Simulation summary

GeMn₃ in Pm3̄n by DFT (r2SCAN) (remark: doubtful) => ΔH_f -0.04 eV/atom
Ge₂NiPd₂SiTi₃ in Amm2 by DFT (LDA) => ΔH_f -0.81 eV/atom
CuNi in Pmma by RPA@r2SCAN (remark: doubtful: it includes the strain energy of another functional's geometry) => ΔH_f 0.05 eV/atom
F₆InNiTl in P312 by optB88-vdW => ΔH_f -2.33 eV/atom
AuLaSiZn₂ in Imm2 by DFT (PBEsol) => ΔH_f -0.58 eV/atom
RbAlHf2O6 in P4/mmm by MACE-MPA-0 (machine-learned potential) => ΔH_f -3.07 eV/atom
FeAu in P4/mmm by r2SCAN+rVV10 => ΔH_f 0.11 eV/atom
TiSnTaTe6 in P3m1 by SCAN+rVV10 (remark: doubtful: it includes the strain energy of another functional's geometry) => ΔH_f -0.32 eV/atom
MoRuCo4 in F-43m by rMS-RPBEl (remark: doubtful) => ΔH_f 0.04 eV/atom
Ag₃Ir₂Ti₃ in R3̄m by DFT (PBEsol) => ΔH_f -0.08 eV/atom
BaMgNi₅P₂ in P4/mmm by DFT (LDA) (remark: doubtful: it includes the strain energy of another functional's geometry) => ΔH_f -0.61 eV/atom
C₃HfNbTa₂ in R3m by RPA@r2SCAN => ΔH_f -0.65 eV/atom
In₄ScY₃ in Im3̄m by r2SCAN-L (remark: doubtful: it includes the strain energy of another functional's geometry) => ΔH_f -0.49 eV/atom
As₅O₁₄Sb₃ in P1̄ by DFT (r2SCAN) (remark: doubtful: it includes the strain energy of another functional's geometry) => ΔH_f -1.30 eV/atom
CuMg₂ in P3̄m1 by DFT (PBEsol) => ΔH_f 0.12 eV/atom; vs experiment: CuMg2 (orthorhombic, Fddd): formation enthalpy = -29.5 kJ/mol (298 K)
AgNa₂O₂Rb in I4/mmm by MACE-MPA-0 (machine-learned potential) => ΔH_f -1.07 eV/atom
BiPt₁₆Sb in C2/m by PET-OMat-S (machine-learned potential) => ΔH_f -0.05 eV/atom
MoPt₂SnTe₈ in P2/m by DFT (r2SCAN) (remark: doubtful: it includes the strain energy of another functional's geometry) => ΔH_f -0.21 eV/atom
Ge₂HfTaW₂ in P4mm by DFT (PBEsol) => ΔH_f -0.23 eV/atom
Ga₂MgO₄ in Cmce by MS1 => ΔH_f -2.18 eV/atom
Li₂MgPbS₄ in I4̄ by hybrid DFT (HSE06) => ΔH_f -0.99 eV/atom
CoPt in Amm2 by optPBE-vdW (remark: doubtful: it includes the strain energy of another functional's geometry) => ΔH_f -0.04 eV/atom; vs experiment: CoPt (P4/mmm): formation enthalpy = -25 kJ/mol (thermochemical compilation)
BaHfPd₂Sb₂ in P3̄m1 by MACE-MPA-0 (machine-learned potential) => ΔH_f -0.84 eV/atom
Pd₂Sn₂Sr in P4/nmm by hybrid DFT (HSE06) => ΔH_f -0.83 eV/atom
I₄Na₂Sn in Cmmm by PET-OMat-S (machine-learned potential) => ΔH_f -1.08 eV/atom
Al₃As₆In₄P in R3m by SevenNet-0 (machine-learned potential) => ΔH_f -0.33 eV/atom
I₄Na₂Pb in Imma, Imma ordering, 46% unlike pairs by SCAN+rVV10 (remark: doubtful: it includes the strain energy of another functional's geometry) => ΔH_f -1.27 eV/atom
Pt₂Si₂TiZr in R3m by hybrid DFT (HSE06) => ΔH_f -1.15 eV/atom
Ni2CuAl5 in Imm2 by BEEF-vdW => ΔH_f -0.27 eV/atom
Al₂CuRu in P4/mmm by BEEF-vdW => ΔH_f -0.52 eV/atom
As₂In₃Sb in P31m by DFT (PBEsol) => ΔH_f -0.13 eV/atom
SnGePb4 in P-3m1 by DFT (PBEsol) => ΔH_f 0.26 eV/atom